Computed values

crystal & space group & system & functional & remark & result & measured \\
\hline
Hg$_{2}$SiSeS$_{3}$ & P1 & - & PET-OMAD-S (machine-learned potential) & - & average volume per atom 23.2 A^3/atom & - \\
PbCdBr$_{2}$I$_{2}$ & C2/m & +2.25% shear strain between [010] and [001] & r2SCAN+D3(BJ) & without LO-TO splitting & highest phonon wavenumber at q = 0 (without LO–TO splitting) 136 cm⁻¹ & - \\
ordered CaCu$_{2}$Te$_{1.5}$Se$_{0.5}$ & Cm & - & DD-r2SCANH & - & calculated E$_{g}$^dir 1.691 eV & - \\
CsOsF$_{6}$ & R$\bar{3}$ & - & DFT-HSE06 & doubtful: two programs disagree under PBEsol & lattice parameter along the a axis 8.122 Å; shortest Cs–neighbor distance in the first coordination shell 3.198 Å; first-shell Cs bond distance (max.) 3.390 Å & a = 7.85 Å (powder XRD) \\